First-principles data

According to hybrid DFT (HSE06), ordered Mg0.5Hg0.5S (P3m1) (under uniaxial strain of +2.25% in the [1-100] direction) has a softest optical mode frequency at q = 0 (negative if unstable) of 25.66 cm-1. According to GLLB-SC, ordered Cs0.5Rb0.5VN2 (F-43m) (under uniaxial strain of -1% in the [110] direction) has a theoretical bandgap of 1.27 eV. According to PET-OMAD-S (machine-learned potential), Cd5ZnSeS3Te2 (Cm) (ε_biax = -3% in the (010) plane) has a softest optical mode frequency at q = 0 (negative if unstable) of 30.38 cm-1. At the DFT (r2SCAN) level, CuSiBiS (R3m) (remark: without LO-TO splitting) shows a highest optical phonon frequency at Γ of 520 cm-1. At the rVV10 level, AgAuCl4 (silver tetrachloroaurate) (C2/c) (ε_biax = -2% in the (001) plane) shows a strain energy Es of 1.376 meV per atom and a direction-averaged in-plane stress σip (positive for tension) of -0.473 GPa. According to TM, Zr2CO (P4/mmm) has a cell volume per atom of 12.4 A^3/atom. At the DFT-PBEsol level, Ti3CoIr2Al6 (Cmmm) (20 GPa) shows a cell volume per atom of 12.9 A^3/atom. At the DFT (r2SCAN) level, Sr6ZrO8 (Fm-3m) (under uniaxial strain of +4.5% in the [111] direction) (remark: without LO-TO splitting) shows a highest optical phonon frequency at Γ of 563 cm-1. According to r²SCAN-L, Au2SbCuIn2 (P-4m2) has a theoretical bandgap of 0.00 eV. At the AM05 level, Sr2LaTaO6 (R-3) shows a theoretical bandgap of 3.70 eV. At the DFT-PBEsol level, Mg4SnS3Se2 (Imm2) shows a cell volume per atom of 20.0 A^3/atom. According to GFN1-xTB (tight binding), Cu2ZnBr4 (I-42m) has a cell volume per atom of 27.3 A^3/atom. At the Tersoff (force field) level, SC16 GaAs (Pa-3) (+1% uniaxial strain along [001]) (remark: without LO-TO splitting) shows a highest optical phonon frequency at Γ of 389 cm-1. In experiments on unstrained GaAs (F-43m), the highest zone-centre phonon is 269.1 cm⁻¹ (polycrystal, 295 K, micro-Raman). At the rVV10 level, ordered Sn0.5Ge0.5Se0.25Te0.75 (R3m) shows an electron effective mass m* of 0.25 m_0. At the DFT-PBEsol level, ordered InAs0.25P0.75 (Pm-3m) (under uniaxial strain of +2% in the [110] direction) shows a cell volume per atom of 21.0 A^3/atom. At the TM level, SrSiO3 (strontium metasilicate) (Pm-3m) (uniaxially strained by +3% along [110], zero transverse strain) shows a theoretical bandgap of 2.51 eV.